Simulation summary

ordered InP0.25As0.75 [No. 160], under uniaxial strain of -2.4% in the [11-20] direction by PBEsol => energy relative to the unstrained cell 3.876 meV/atom, uniaxial stress, positive in tension -1.897 GPa
ordered Ga0.5Al0.5Sb0.25As0.75 [No. 160] by HSE06 => calculated band gap 0.49 eV
ordered ZnS0.6Se0.4 [No. 8] by PBEsol => formation energy -0.76 eV/atom
ordered Al0.75In0.25 [No. 139], biaxial ε_∥ = +2%, (001) plane by PBEsol (remark: doubtful: the k-mesh, or the interpolation on it, may be too coarse; without LO-TO splitting) => highest zone-center phonon frequency 253 cm-1
Pt4Bi7Sb [No. 146] by PBE => density of states within about 0.4 eV of the Fermi level 0.342 states/eV per atom
CdInAlO4 [R3m] by MACE-MPA-0 (machine-learned potential) => lowest optical phonon at the zone centre (negative if imaginary) 71.95 cm⁻¹
NiTa2S4, two-dimensional (2D) nanosheet, using the LiTa2S4 cell parameters by PBE+SOC => density of states within about 0.2 eV of the Fermi level 0.528 states/eV per atom
L12 PdNi3 by WC => net magnetic moment 0.59 μB/atom; vs experiment: Ni0.75Pd0.25 (alloy, Fm-3m): saturation moment per atom = 0.59 μB
PbOsPAs [P3m1] by revTPSS (remark: doubtful: it includes the strain energy of another functional's geometry) => formation energy 0.35 eV/atom
Mn2OS [No. 166], nonmagnetic calculation by r2SCAN (remark: doubtful: it includes the strain energy of another functional's geometry) => energy relative to the ferromagnetic start 2008 meV per Mn atom
LiCoPO4 [No. 148] by rev-vdW-DF2 => density 3.223 g/cm³, mean distance to the nearest neighbour 1.654 Å, lattice constant a 5.010 Å, lattice constant c 22.88 Å, shortest distance from Co to another atom 1.872 Å
zinc-blende SnC [F-43m] by PBEsol => elastic constant C44 118.3 GPa, Poisson's ratio (Hill average) 0.232, Vickers hardness (empirical estimate) 13.26 GPa, longitudinal speed of sound in a polycrystal 6.077 km/s, transverse speed of sound in a polycrystal 3.592 km/s, elastic Debye temperature 470.6 K
ordered AgZn0.5Hg0.5AsS3 [No. 1] by r2SCAN+D3(BJ) => mean electron effective mass 0.57 m_e
Ca2NBr [No. 166], biaxial ε_∥ = +0.75%, (0001) plane by LDA => energy relative to the unstrained cell 1.058 meV/atom, mean in-plane stress, positive in tension 1.165 GPa
TaMoSe4 [No. 187] by rev-vdW-DF2 => density of states within about 0.2 eV of the Fermi level 0.437 states/eV per atom
AgCrSeTe [No. 160], biaxial ε_∥ = +3%, (0001) plane by MACE-MPA-0 (machine-learned potential) => volume 29.6 Å³/atom